DFT (PBEsol) predicts that the Fe-Co-Pd compound FeCoPd6 (space group P4/mmm, tetragonal) (under an applied pressure of 10 GPa) has a volume of 13.3 Å³/atom.
HSE06 hybrid DFT gives Pb3YTe4 (space group Cmmm) a volume of 34.0 Å³/atom.
HSE06 hybrid DFT predicts that Ga2B2As3Sb (space group P3m1) (+1% biaxial strain in the (10-10) plane) has a volume of 19.4 Å³/atom.
PET-OMat-S (machine-learned potential) gives S2 Se1 Sn5 Te2 (space group C2/m, monoclinic) a volume of 28.5 Å³/atom.
PET-OMAD-S (machine-learned potential) predicts that ZrTiTa2N4 (space group Pmm2) (-2% biaxial strain in the (001) plane) has a volume of 10.2 Å³/atom.
HSE06 hybrid DFT predicts that the Ag-Cd compound Ag7Cd (space group Fmmm, orthorhombic) has a volume of 18.0 Å³/atom.
HSE06 hybrid DFT predicts that monoclinic Cu2GeS3 (space group Cc, monoclinic) ((100) biaxial strain, ε = -1%) has a volume of 18.3 Å³/atom.
As measured, MoB2 (P6/mmm) has a volume of 8.27 Å³/atom (diffraction). SevenNet-0 (machine-learned potential) gives α-MoB2 a volume of 8.9 Å³/atom.